Simulation summary

copper lithium fluoride (CuLi₂F₃) in Immm, at 4.5 GPa | HSE06+D3(BJ) | calculated direct band gap: 3.734 eV
Hf3V3C4 in P3m1 | r2SCAN meta-GGA | crystal density: 9.584 g/cm³ | mean nearest-neighbour distance: 2.123 Å | length of lattice vector a: 3.140 Å | lattice constant c: 14.94 Å | mean radius of the first coordination shell around the vanadium site: 2.099 Å
Ti-Ta-Nb-Al compound TiTa₂NbAl₁₂ in Pmmm | PET-MAD-S 1.6 (machine-learned potential) | heat of formation: -0.42 eV/atom
yttrium aluminum oxide (YAlO₃) in R32 | GW (G0W0@PBE) | calculated direct band gap: 6.246 eV
Sn₂SiGe₃ in P3m1 | GGA-PBEsol | volume: 26.0 Å³/atom
wurtzite ZnSe | SevenNet-0 (machine-learned potential) | volume: 23.7 Å³/atom [expt.: volume 22.39 Å³/atom (diffraction)]
indium gallium aluminum arsenide (In₂GaAlAs₄) in Pmm2, +1% biaxial strain in the (100) plane | PET-OMat-S (machine-learned potential) | volume: 26.9 Å³/atom
Sc-Cd compound ScCd₂ in I4₁/amd | GGA-PBE | crystal density: 6.769 g/cm³ | mean nearest-neighbour distance: 3.099 Å | length of lattice vector a: 4.484 Å | lattice constant c: 26.34 Å | mean bond length between the Cd site and its 12 nearest neighbours: 3.143 Å
lithium titanium oxide (LiTiO₂) in P4/mmm | LDA+U | density of states within about 0.2 eV of the Fermi energy: 0.265 states/eV per atom | ⟨v_F⟩: 5.821 10⁵ m/s
Au-Ag-Sn compound Au₃Ag₃Sn₂ in Amm2 | GGA-PBE | volume: 19.6 Å³/atom
Cu in Fm3̄m | CHGNet 0.3.0 (machine-learned potential) | volume: 11.8 Å³/atom [expt.: volume 11.50 Å³/atom (diffraction)]
CuGaW2O8 in P2, -1.2% uniaxial strain along [001] | PET-MAD-S 1.6 (machine-learned potential) | energy relative to the unstrained structure: 1.012 meV per atom | uniaxial normal stress (compression negative): -2.492 GPa